First-principles data

* CsRbZrF6 in P-3m1, under uniaxial strain of -1.5% in the [1-100] direction: DFT (PBEsol) atomic volume 18.2 A^3/atom
* Mo4O5 in I4/m: DFT-LDA (remark: doubtful: the cell's symmetry or starting geometry may have kept it from a lower structure) atomic volume 10.6 A^3/atom
* YSc5N6 in P-3m1: DFT-LDA ΔHf -2.34 eV per atom
* ordered HgSe0.5Te0.5 in R-3m: vdW-DF calculated electronic band gap 0.00 eV
* CsAgCl2 in Cmcm: r2SCAN meta-GGA calculated electronic band gap 2.82 eV [experiment: optical gap = 4.38 eV (powder, indirect, microcrystals grown with NaCl additive (Na/Ag = 0.5), Tauc plot)]
* CuAlTi2O6 in R3: DFT (PBEsol) (remark: doubtful) average electronic part of the relative permittivity 9.277, polarization-averaged long-wavelength refractive index 3.046
* cubic CaZrO3 in Pm-3m: HSE06 hybrid DFT calculated electronic band gap 4.83 eV
* CrCl2 in Pnn2, -2.4% isotropic strain within the (001) plane: SevenNet-0 (machine-learned potential) atomic volume 23.9 A^3/atom [experiment: unstrained CrCl2 (Pnnm): volume = 22.88 Å³/atom (diffraction)]